Formula  Symmetry  System  experimental value  Functional  Theoretical band gap Eg [eV]
Ti2FeIr2PdAl2  P-4m2  +2% biaxial strain in the (001) plane  -  MN15-L  0.00
strontium zincate (SrZnO2)  Cmcm  -  SrZnO2 (Pnma): band gap 3.95 eV (nanostructure, optical absorption edge)  PBEsol  2.13